crystal, space group, functional, lattice constant a [Å], measured
rock-salt LaTe, Fm-3m, B3LYP, 6.570, a = 6.436 Å (diffraction)